First-principles data

Q: What does LDA give for a film, in (010) orientation, of calcium fluoride (around 8 angstroms thick, outermost fluorine swapped out for hydrogen)?
A: The calculated smallest direct gap is 3.392 eV.

Task: estimate the HSE03 result for the neutral S_Se defect in a sheet of ordered InSe0.5S0.5 (36-atom host supercell) (remark: doubtful).
Answer: electron affinity 4.17 eV

Q: What does r2SCAN give for ordered ZnS0.4Se0.4Te0.2 (space group Imm2, orthorhombic)?
A: The formation energy is -0.82 eV/atom.

Task: estimate the PBEsol result for the neutral Te_S defect in Ga2S2Te (space group I41md, tetragonal) (30-atom host supercell).
Answer: mean outward shift of the defect site's first shell of neighbours 0.036 Å and largest shift of a host atom 0.132 Å

Q: What does PBEsol give for the (001) surface of Ni3Sn4 (space group C2/m) (5.0 Å film)?
A: The mean distance to the nearest neighbour is 2.526 Å, the distance between the film's outermost nuclei is 2.974 Å and the shortest distance between two atoms is 2.503 Å.

Q: What does r2SCAN give for the (111) surface of IrAl3 (space group Pm-3m) (13.3 Å film) (remark: doubtful: the k-mesh, or the interpolation on it, may be too coarse)?
A: The density of states within about 0.2 eV of the Fermi level is 0.273 states/eV per atom.

Q: What does PBE give for the neutral Tl_i defect in TlTi5Se8 (space group C2/m, monoclinic) (28-atom host supercell)?
A: The largest shift of a host atom is 1.388 Å.

Q: What does PBE give for ordered InGa0.5Al0.5Se0.5S2.5 (space group P1, triclinic)?
A: The density is 4.472 g/cm³, the mean distance to the nearest neighbour is 2.472 Å, the lattice constant a is 6.438 Å, the lattice constant b is 6.446 Å, the lattice constant c is 6.872 Å and the mean distance from Se to its 4 nearest neighbours is 2.659 Å.

Experiment gives Mg0.5Zn0.5O (alloy) a band gap of 4.5 eV (film, metastable solid solution).
Q: What does PBE0@PBE give for a (10-10)-oriented surface of ordered Mg0.5Zn0.5O (space group R-3m, rhombohedral) (film thickness 4.3 Å)?
A: The calculated band gap is 3.29 eV.

Q: What does AM05 give for a (11-20)-oriented surface of ordered Ga0.5Al0.5As0.5Sb0.5 (space group R3m, rhombohedral) (film thickness 4.2 Å) (remark: doubtful: it includes the strain energy of another functional's geometry)?
A: The surface energy is 0.46 J/m2.

Q: What does PBEsol give for the Sb_Si defect (next to 6 Co, 1 Ir and 6 Si) in Co3IrSi4 (space group R3, rhombohedral) (site fraction 1/16)?
A: The calculated gap between filled and empty levels is 0.000 eV.

Task: estimate the r2SCAN result for the Zn_Ga defect (site 2 of 2) in InGa2Al3N6 (space group Cm, monoclinic) (site fraction 1/6) (remark: doubtful: the moment doesn't fit the electron count, so bands are partly filled on this k-mesh).
Answer: net spin moment of the cell 0.778 μB and largest spin moment on one atom 0.154 μB

Task: estimate the PBEsol result for a (010)-oriented surface of ordered Cs0.5Rb0.5CuO2 (space group Amm2, orthorhombic) (film thickness 12.7 Å).
Answer: surface energy 0.21 J/m2

Task: estimate the PBEsol result for a (010)-oriented surface of ordered W0.5Mo0.5Ge0.5Si1.5 (space group Amm2, orthorhombic) (film thickness 4.6 Å).
Answer: mean distance to the nearest neighbour 2.531 Å, distance between the film's outermost nuclei 2.932 Å and shortest distance between two atoms 2.497 Å

Task: estimate the PBEsol result for a film, in (100) orientation, of LaCoSi (about 8 Å thick, orientation given in the ordered crystal's axes, with arsenic in place of the outermost silicon).
Answer: calculated band gap 0.00 eV

Task: estimate the PBE result for the Pd_Pt defect in CoPtNiAl3 (space group C2/m, monoclinic) (site fraction 1/4).
Answer: substitution energy 0.26 eV

Q: What does PBE give for a (110)-oriented surface of zinc blende aluminum phosphide (space group F-43m, cubic) (film thickness 11.7 Å)?
A: The electron affinity is 4.43 eV.

As measured, Cs2PtI6 (Fm-3m) has a volume of 40.73 Å³/atom (diffraction).
Task: estimate the PBEsol result for cesium platinum iodide (space group Fm-3m, cubic).
Answer: volume 39.9 Å³/atom

Measurements on TiO2 (rutile, P42/mnm) find a mean surface energy of 2.2 J/m² (anhydrous surface).
Task: estimate the LDA result for a (110)-oriented surface of rutile titanium dioxide (space group P42/mnm, tetragonal) (film thickness 12.9 Å).
Answer: surface energy 0.75 J/m2

Q: What does PBE give for AuPdSn2 (space group P-3m1, trigonal)?
A: The lattice constant a is 4.230 Å, the lattice constant c is 5.676 Å, the density is 10.21 g/cm³, the mean distance to the nearest neighbour is 2.795 Å and the shortest distance between two atoms is 2.781 Å.

Q: What does PBEsol give for Hf4AgZnAlGa5 (space group P-1, triclinic)?
A: The mean distance from Ga to its 6 nearest neighbours is 2.612 Å.

Task: estimate the vdW-DF-cx result for the neutral Y_Li defect in LiYAgP2 (space group P2/m, monoclinic) (30-atom host supercell).
Answer: density of states within about 0.4 eV of the Fermi level 0.344 states/eV per atom

Measurements on WTe2 (1T', 6-layer polytype) find a band gap of 0.06 eV (quantum spin Hall monolayer on bilayer graphene/6H-SiC, ARPES).
Task: estimate the LDA result for 2H-tungsten ditelluride (space group P63/mmc, hexagonal).
Answer: calculated band gap 0.77 eV

Task: estimate the MACE-MPA-0 (machine-learned potential) result for the (001) surface of high-temperature clinoenstatite (MgSiO3) (space group C2/c) (4.9 Å film).
Answer: surface energy 1.05 J/m2